Computed values

crystal	symmetry	system	functional	theoretical direct band gap [eV]	experimental value
B4N3As	P-6m2	-	r²SCAN+D3(BJ)	0.255	-
ordered AlP0.75As0.25	Amm2, no. 38	in the Al4P3Sb lattice	B3LYP	3.067	-
TiSn2S3Se3	-	sheet, +1% uniaxial strain along a shortest lattice vector, other dimensions held	DFT-HSE06	1.346	-
ordered Cd0.8Zn0.2Te	Imm2, no. 44	ε_biax = -3% in the (001) plane	DFT-PBEsol	0.576	Cd0.8Zn0.2Te (alloy, F-43m): optical gap = 1.57 eV (300 K, transmission cut-on energy, optical transmission)
LaLuO3	C2/m	+1.5% uniaxial strain along [010], other dimensions held	PBE+D3	3.982	LaLuO3 (Pnma): optical gap = 5.6 eV (at an unstated temperature, on a single crystal)
ScTaO4 (scandium orthotantalate)	I-4m2, no. 119	uniaxially strained by -1.5% along [100]	DFT-HSE06	4.476	-
AlGaInP3	Cm, no. 8	uniaxially strained by -3% along [010]	HSE06@PBE	2.172	-
PbSe2Zn	Cm, no. 8	-	mBJ	1.616	-
GeSi5C6	P3m1	-	r²SCAN+rVV10	3.481	-
YLuSi2O7	C2	+1.6% uniaxial strain along [001]	HSE06@PBE	6.674	-
AgO2Y	P63/mmc, no. 194	ε_biax = +1.2% in the (0001) plane	HSE06@PBE	4.279	-
beta-indium(II) selenide	-	-	PBE+D3(BJ)	0.359	band gap = 1.28 eV
AlInAsSb	Pmm2	-	GW (G₀W₀@PBEsol)	0.709	-
GeN4Si2	Pm, no. 6	ε_biax = -1.5% in the (100) plane	DFT-PBEsol	3.597	-
ordered In1.5Al0.5O3	R3, no. 146	-	HSE06@PBE	3.148	-
6H-carborundum	-	+2.4% equibiaxial strain in (11-20), other strain components zero	PBE0@PBE	4.707	unstrained SiC (cubic, F-43m): smallest direct gap = 6.0 eV (300 K)